First-principles data

Compound, Space group, System, Method, Remark, Result, experimental value
HgCoAlO4, Imma, -, PBE+U, -, a 5.985 angstrom; lattice constant b 6.116 angstrom; c-axis lattice parameter 8.505 angstrom, -
orthorhombic HfSnS4, Cmmm, (001) in-plane biaxial strain of -1.6%, DFT-r2SCAN, -, a 8.361 angstrom; lattice constant b 8.484 angstrom; c-axis lattice parameter 3.789 angstrom; calculated density 5.257 g/cc; average nearest-neighbour interatomic distance 2.507 angstrom; minimum first-shell distance around S 2.503 angstrom, -
monoclinic RuPtInSb, Cm, (001) in-plane biaxial strain of +2.4%, DFT-r2SCAN, -, a 13.27 angstrom; lattice constant b 4.381 angstrom; c-axis lattice parameter 5.506 angstrom; calculated density 11.11 g/cc; average nearest-neighbour interatomic distance 2.694 angstrom; minimum first-shell distance around In 2.710 angstrom, -
orthorhombic Fe2CoNi, Pmma, (010) in-plane biaxial strain of +3%, DFT-PBEsol, doubtful, a 5.107 angstrom; lattice constant b 3.338 angstrom; c-axis lattice parameter 10.23 angstrom; d_max from Fe to its first coordination shell 2.568 angstrom, -
hexagonal KCaCO3F, P-6m2, -, DFT-PBE, -, a 5.153 angstrom; c-axis lattice parameter 4.496 angstrom; calculated density 2.541 g/cc; average nearest-neighbour interatomic distance 1.782 angstrom, "a = 5.097, c = 4.455 Å"
monoclinic In2Hf2O7, C2/m, -, DFT-PBE, -, a 6.798 angstrom; lattice constant b 9.231 angstrom; c-axis lattice parameter 5.530 angstrom; calculated density 6.792 g/cc; average nearest-neighbour interatomic distance 2.001 angstrom; lattice parameter β (conventional cell) 100.2 °, -
monoclinic ordered In0.5Al0.5N, Cm, -, DFT (LDA), -, a 12.02 angstrom; lattice constant b 3.277 angstrom; c-axis lattice parameter 5.714 angstrom; calculated density 5.660 g/cc; average nearest-neighbour interatomic distance 1.944 angstrom; lattice parameter β (conventional cell) 117.7 °, -
tetragonal AgCuSn, I4mm, at 16 GPa, DFT-r2SCAN, -, a 3.370 angstrom; c-axis lattice parameter 8.264 angstrom; calculated density 10.27 g/cc; average nearest-neighbour interatomic distance 2.680 angstrom; average nearest-neighbor distance at the 14-coordinate Sn site 2.935 angstrom, -
monoclinic MoSSe, Cm, at 1 GPa, PBE+D3(BJ), -, a 25.20 angstrom; lattice constant b 3.202 angstrom; c-axis lattice parameter 5.541 angstrom; calculated density 6.301 g/cc; average nearest-neighbour interatomic distance 2.437 angstrom; minimum first-shell distance around Se 2.510 angstrom, -
trigonal Hf2NbO6, P-3m1, uniaxially strained by -1.5% along [1-100], DFT-PBEsol, -, a 3.490 angstrom; c-axis lattice parameter 8.760 angstrom; calculated density 9.710 g/cc; average nearest-neighbour interatomic distance 2.141 angstrom; minimum first-shell distance around Nb 2.139 angstrom; d_max from Nb to its first coordination shell 2.162 angstrom, -
InAlO3, Pm-3m, -, DFT-PBEsol, -, a 3.677 angstrom; calculated density 6.339 g/cc; average nearest-neighbour interatomic distance 1.991 angstrom, -
orthorhombic Ba5In4S7Te4, Imm2, (001) in-plane biaxial strain of +1%, DFT-PBEsol, -, a 4.401 angstrom; lattice constant b 39.09 angstrom; c-axis lattice parameter 7.233 angstrom; calculated density 5.019 g/cc; average nearest-neighbour interatomic distance 2.703 angstrom; minimum first-shell distance around In 2.433 angstrom, "Ba5In4S7Te4 (Imm2): a = 4.376, b = 39.11, c = 7.345 Å (293 K, diffraction, on the paper's own axes)"
cubic CoCuRh4O8, F-43m, -, DFT-PBEsol, -, a 8.455 angstrom; calculated density 7.277 g/cc; average nearest-neighbour interatomic distance 1.981 angstrom, -
orthorhombic ordered TlCl0.5I0.5, Amm2, -, rev-vdW-DF2, -, a 5.032 angstrom; lattice constant b 4.519 angstrom; c-axis lattice parameter 12.50 angstrom; calculated density 6.671 g/cc; average nearest-neighbour interatomic distance 3.142 angstrom, -
orthorhombic ordered In0.5Ga0.5As0.5P0.5, Pmm2, -, DFT-PBE, -, a 4.110 angstrom; lattice constant b 4.138 angstrom; c-axis lattice parameter 5.886 angstrom; calculated density 4.817 g/cc; average nearest-neighbour interatomic distance 2.486 angstrom, -
tetragonal ordered Ga0.5Al0.5Sb, P-4m2, uniaxially strained by +1% along [110], DFT-PBE, -, a 4.417 angstrom; c-axis lattice parameter 6.191 angstrom; calculated density 4.678 g/cc; average nearest-neighbour interatomic distance 2.697 angstrom; minimum first-shell distance around Ga 2.697 angstrom; d_max from Ga to its first coordination shell 2.697 angstrom, -
V2Mo2O11, R-3m, -1% uniaxial strain along [0001], PBE+D3(BJ), -, a 5.436 angstrom; c-axis lattice parameter 24.59 angstrom; calculated density 3.719 g/cc; average nearest-neighbour interatomic distance 1.773 angstrom; minimum first-shell distance around V 1.805 angstrom; d_max from V to its first coordination shell 1.927 angstrom, -
hexagonal ordered W0.75Mo0.25Te2, P-6m2, -, rVV10, -, a 3.597 angstrom; c-axis lattice parameter 28.50 angstrom; calculated density 8.673 g/cc; average nearest-neighbour interatomic distance 2.768 angstrom, -
hexagonal AgAl, P-6m2, (0001) in-plane biaxial strain of +1%, DFT-PBEsol, -, a 2.947 angstrom; c-axis lattice parameter 4.346 angstrom; calculated density 6.849 g/cc; average nearest-neighbour interatomic distance 2.760 angstrom; minimum first-shell distance around Al 2.760 angstrom; d_max from Al to its first coordination shell 2.947 angstrom, -
hexagonal Hf3P2S3, P-62m, -, DFT-PBEsol, -, a 7.023 angstrom; c-axis lattice parameter 3.499 angstrom; calculated density 7.706 g/cc; average nearest-neighbour interatomic distance 2.537 angstrom, -
rhombohedral ordered NaCl0.5Br0.5, R-3m, -, DFT-PBE, -, a 4.139 angstrom; c-axis lattice parameter 20.30 angstrom; calculated density 2.669 g/cc; average nearest-neighbour interatomic distance 2.904 angstrom; minimum first-shell distance around Br 2.978 angstrom; d_max from Br to its first coordination shell 2.978 angstrom, -
trigonal V6PN2, P312, -, DFT (LDA), -, a 5.102 angstrom; c-axis lattice parameter 4.499 angstrom; calculated density 5.971 g/cc; average nearest-neighbour interatomic distance 1.999 angstrom, -
trigonal ordered Ga0.5Al0.5As0.5Sb0.5, P3m1, (0001) in-plane biaxial strain of +0.8%, DFT-PBE, -, a 4.244 angstrom; c-axis lattice parameter 6.929 angstrom; calculated density 4.507 g/cc; average nearest-neighbour interatomic distance 2.553 angstrom; minimum first-shell distance around Al 2.559 angstrom; d_max from Al to its first coordination shell 2.705 angstrom, -
tetragonal ordered Sn0.1Si0.4Ge0.5, I-4m2, uniaxially strained by +1% along [110], DFT-PBEsol, -, a 4.009 angstrom; c-axis lattice parameter 28.18 angstrom; calculated density 4.359 g/cc; average nearest-neighbour interatomic distance 2.433 angstrom; minimum first-shell distance around Sn 2.585 angstrom; d_max from Sn to its first coordination shell 2.585 angstrom, -